DFT results

* ordered Sc0.5Al0.5N (#164), biaxial ε∥ = +1.5%, (0001) plane: DFT-PBEsol computed band gap 0.21 eV
* HgS (P63mc), +2.25% biaxial strain in the (0001) plane, other dimensions held: DFT-PBEsol energy relative to the unstrained cell 10.23 meV/atom, mean in-plane stress, positive in tension 2.796 GPa
* Th2SbN2 (#139), biaxial ε∥ = -1%, (001) plane: CHGNet 0.3.0 (machine-learned potential) volume 22.5 Å³ per atom [experiment: unstrained Th2SbN2 (I4/mmm): volume 22.25 Å³/atom (diffraction)]
* Sn3Ge3As8 (R3), -2% uniaxial strain along [0001]: DFT (r2SCAN) volume 25.1 Å³ per atom